{"compound": "scheelite strontium tungstate", "system": "gap: G0W0", "method": "r2SCAN with the gap of G0W0@r2SCAN, with independent particles", "highest principal long-wave refractive index": 1.84, "energy of the single oscillator that stands for its dispersion [eV]": 11.5}
{"compound": "Mg1 Pd12 Zr3", "space_group": "#123", "method": "r²SCAN", "density [g/cm³]": 10.33, "energy above competing phases [meV/atom]": -5, "cohesive energy [eV/atom]": 5.03, "states at Fermi level [per eV per atom]": 0.27}
{"compound": "Zr5C4O", "space_group": "R-3m", "method": "r²SCAN", "energy of formation [eV per atom]": -1.39}
{"compound": "sillenite-type bismuth silicon oxide", "lab value": "band gap = 3.25 eV (single crystal, spectroscopic ellipsometry)", "method": "HSE06", "calculated band gap [eV]": 3.58}